hafnium tantalum tin sulfide HfTaSnS6 (P3m1), at a pressure of 3 GPa / MS2 / theoretical band-gap energy 0.00 eV
Ga5AlP3As3 (Pm), +3.6% (010) biaxial strain, out-of-plane dimension fixed / PBE / theoretical band-gap energy 0.30 eV
strontium zirconium titanium oxide Sr2ZrTiO6 (P4/mmm) / optB88-vdW / theoretical band-gap energy 2.44 eV
lithium silver chloride LiAgCl2 (R-3m), ε_[0001] = -2%, uniaxial / r2SCAN / theoretical band-gap energy 3.16 eV
Ge4Se3Te (Pm) / vdW-DF-cx / theoretical band-gap energy 0.45 eV
lithium hexafluoroarsenate (R-3), +1.6% equibiaxial strain in (0001) / GW (G₀W₀@PBE) / theoretical band-gap energy 10.67 eV
barium carbide Ba3C (P6_3/mcm) / AM05 / theoretical band-gap energy 0.00 eV
SnGeTe2, sheet / HSEsol / theoretical band-gap energy 0.96 eV
MoSeTe (P-6m2) / HSE06@PBE / theoretical band-gap energy 1.07 eV
Cs2SbCl6 (I4_1/amd), -1.5% equibiaxial strain in (100) / PBEsol / theoretical band-gap energy 0.00 eV
magnesium mercury selenide MgHgSe2 (P3m1) / HSE06@PBE / theoretical band-gap energy 1.11 eV
SnGeSiN4 (Cm), -0.5% biaxial strain in the (001) plane / PBEsol / theoretical band-gap energy 1.12 eV
MnTiCl6, sheet, +1.2% biaxial strain in its plane / PBE+D2 / theoretical band-gap energy 0.67 eV
lanthanum lutetium aluminum oxide La2LuAlO6 (R-3) / LDA / theoretical band-gap energy 4.19 eV
Ta3SbO10 (Pmm2), ε_[001] = +1.2%, uniaxial / PBEsol / theoretical band-gap energy 1.18 eV
wurtzite aluminum nitride (P6_3mc) / HSE03 / theoretical band-gap energy 5.16 eV; vs measured: band gap = 6.1 eV (wurtzite, 0 K)
MoNi3 (Pmmn) / RPBE / theoretical band-gap energy 0.00 eV
indium gallium aluminum sulfide InGaAl2S6 (Cm) / HSE06@PBE / theoretical band-gap energy 2.31 eV
GeSiO4 (Imm2), at 2.5 GPa / HSE06@PBE / theoretical band-gap energy 6.26 eV
Pb7S2Se5 (Immm) / PBE / theoretical band-gap energy 0.44 eV
Cs2NaSbCl6 double perovskite (Fm-3m) / LDA / theoretical band-gap energy 2.89 eV
zinc-blende ZnSe / HSE06@PBE / theoretical band-gap energy 2.37 eV; vs measured: band gap = 2.58 eV (sphalerite, at Γ)
TaNBr (Cmmm), at a pressure of 6 GPa / HSE06 / theoretical band-gap energy 0.00 eV
CsNbWO6 (Imma), +4.5% biaxial strain in the (100) plane / PBE / theoretical band-gap energy 2.55 eV; vs measured: unstrained CsNbWO6 (alloy, Fd-3m): band gap = 3.5 eV (diffuse reflectance)
tin diselenide (Fd-3m) / PBE / theoretical band-gap energy 0.25 eV; vs measured: SnSe2 (phase not stated): band gap = 1.0 eV (single crystal, indirect, forbidden transitions, optical absorption)
W4Se5Te3 (P3m1), -3.6% equibiaxial strain in (0001) / PBE0@PBE / theoretical band-gap energy 1.74 eV
L10 PtZn, -2% equibiaxial strain in (001) / PBE / theoretical band-gap energy 0.00 eV
LaLuO3 (P3m1), +1.6% uniaxial strain along [0001] / GW (G₀W₀@PBE) (remark: doubtful) / theoretical band-gap energy 5.28 eV; vs measured: unstrained LaLuO3 (perovskite, Pnma): optical gap = 5.6 eV
Au-Ga-Al compound Au2GaAl3 (Pmmm), at a pressure of 3 GPa / PBEsol (remark: doubtful: it relaxed to a cell whose proportions differ from the given one's by over 8%) / theoretical band-gap energy 0.00 eV
FePt2Li (P4/mmm) / PBEsol (remark: not the ground state) / theoretical band-gap energy 0.00 eV
NaLaHfTiO6 (F-43m) / HSE06 / theoretical band-gap energy 3.95 eV
magnesium zinc oxide Mg3ZnO4 (Pmmm), uniaxially strained by -3% along [100], zero transverse strain / WC / theoretical band-gap energy 3.17 eV